Simulation summary

At the DFT-HSE06 level, BaPt2Zn3 (P6/mmm) shows a mean atomic volume of 19.8 Å^3/atom. According to r²SCAN-L, Sr2CoAuP (P4/mmm) has a formation energy of -0.52 eV per atom. At the DFT-PBEsol level, Hf4AsGeN2 (P-6m2) shows an average DOS within approximately ±0.2 eV of the Fermi level of 0.280 states/eV per atom. According to DFT-r2SCAN, Cu5Si (P-62m) (-1% uniaxial deformation along [11-20]) has an average DOS within approximately ±0.2 eV of the Fermi level of 0.298 states/eV per atom, an E_strained − E_unstrained of 0.544 meV atom⁻¹ and a σ (uniaxial, tension positive) of -1.299 GPa. According to r²SCAN+D4, pyrite-type SiO2 has a lowest zone-center optical phonon frequency (negative if imaginary) of 347.0 cm^-1, an orientationally averaged electronic relative permittivity ε_r,∞ of 3.724, a directionally averaged long-wavelength refractive index of 1.930 and a linear birefringence (e-ray index minus o-ray index) of 0.000. Measurements on SiO2 (phase not stated) find an electronic permittivity of 2.3 (from n squared). Measurements on SiO2 (quartz, P3121) find a refractive index of 1.544 (optical frequencies) and a size of the birefringence of 0.009 (amethyst quartz). According to DFT-r2SCAN, MgTi2Pt2 (Immm) (using the MgSc2Pt2 cell parameters) has a calculated bandgap of 0.00 eV. At the DFT-HSE06 level, WNbSiN (Pmm2) (remark: doubtful: it includes the strain energy of another functional's geometry) shows a formation energy of -0.25 eV per atom. According to PBEsol+SOC, CoInSb (F-43m) has an average DOS within approximately ±0.2 eV of the Fermi level of 0.643 states/eV per atom. According to spline MEAM (force field), ω-Ti (+2.4% uniaxial deformation along [1-100]) (remark: without LO-TO splitting) has an ω_max(Γ) of 217 cm^-1. According to SCAN+rVV10, MoAs2 (C2/m) (+1.6% biaxial (001) strain at constant perpendicular cell length) has an average DOS within approximately ±0.2 eV of the Fermi level of 0.365 states/eV per atom. According to PBEsol+D3(BJ), Cs2SrF4 (I4/mmm) (+0.5% biaxial strain in the (001) plane) has a mean atomic volume of 22.2 Å^3/atom. At the GFN1-xTB (tight binding) level, ordered Ge0.125Si0.875C (P-4m2) shows a mean atomic volume of 11.4 Å^3/atom. According to DFT-HSE06, YZrCu2Al2 (P-6m2) has a formation energy of -0.44 eV per atom. According to HSE06+BSE, GaAl2BN4 (I-4) has a BSE refractive index at 589 nm of 2.284. At the MACE-MPA-0 (machine-learned potential) level, ScGa2AlO6 (R-3) shows a formation energy of -2.63 eV per atom. At the DFT-PBEsol level, Ni2SnSb (P-6m2) shows a formation energy of -0.33 eV per atom. At the PET-OMAD-S (machine-learned potential) level, K3Sr3P2Sb (P-62m) shows a formation energy of -0.58 eV per atom. According to DFT-PBEsol, ScAg5Si (P4/mmm) has a bulk modulus K of 102 GPa. According to r²SCAN+rVV10+SOC, Zn2PSe4 (I-42m) has an average DOS within approximately ±0.2 eV of the Fermi level of 0.397 states/eV per atom. At the PET-OMAD-S (machine-learned potential) level, HgZn4TeS4 (P1) shows an arithmetic mean of the Voigt and Reuss shear moduli of 27.44 GPa, a Hill-averaged Young's modulus of 72.19 GPa, a maximum zone-centre vibrational frequency of the computational cell of 316.3 cm^-1, a ΔH_mix relative to HgZn4S5 (I-4) and HgZn4Te5 (I-4) of 23.09 meV atom⁻¹, a Poisson's ratio (Hill) of 0.315 and a longitudinal acoustic velocity (polycrystalline average) of 4.312 km/s. According to DFT-PBEsol, h-MgO (P63/mmc) has a lowest zone-center optical phonon frequency (negative if imaginary) of 290.5 cm^-1, a Tr(κ_L)/3 at room temperature of 74.86 W/mK, a basal-plane (⊥ c) lattice thermal conductivity at room temperature of 53.34 W/mK, a lattice contribution to the c-axis thermal conductivity at room temperature of 117.9 W/mK and a mean κ_lat of the monoisotopic crystal at room temperature of 80.71 W/mK. When MgO (Fm-3m) is measured, the thermal conductivity is 37 W/(m K) (ceramic, 300 K) and the thermal conductivity is 52 W/(m K) (300 K, handbook value). When MgO (cubic, Fm-3m) is measured, the thermal conductivity is 37.7 W/(m K) (311 K). According to SevenNet-0 (machine-learned potential), LaBiAl2O6 (Imm2) (+3% uniaxial deformation along [100]) has a mean atomic volume of 11.5 Å^3/atom. At the PET-OMAD-S (machine-learned potential) level, Ba2ScVO6 (Fm-3m) shows a bulk modulus K of 157 GPa. According to DFT-PBEsol, GaAl2P3 (Immm) has a lowest zone-center optical phonon frequency (negative if imaginary) of 102.1 cm^-1. At the DFT-r2SCAN level, TiNbC2 (R3m) shows a formation energy of -0.66 eV per atom. According to Stillinger-Weber (force field), ordered Cd0.8Hg0.2Te (R3m) has a mean atomic volume of 33.9 Å^3/atom. At the MS1 level, YScCSe (P-6m2) shows a mean atomic volume of 18.5 Å^3/atom. At the MACE-MPA-0 (machine-learned potential) level, La6Cu3Ni (Amm2) shows a maximum zone-centre vibrational frequency of the computational cell of 108.0 cm^-1. According to DFT-r2SCAN, Cd2Si2P3Sb (C2) (using the Cd2Si2P3As cell parameters) (remark: without LO-TO splitting) has an ω_max(Γ) of 505 cm^-1. At the DFT-PBEsol level, BaCa4Cd (P4/mmm) shows a bulk modulus K of 19 GPa. According to optB88-vdW, Ba3HfZrTiO9 (P3m1) (+2% (0001) biaxial strain) has an E_strained − E_unstrained of 11.64 meV atom⁻¹ and a mean biaxial stress (tension positive) of 6.359 GPa. At the DFT-PBEsol level, Ag2SiO3 (P2_1/c) shows a lowest zone-center optical phonon frequency (negative if imaginary) of 33.16 cm^-1.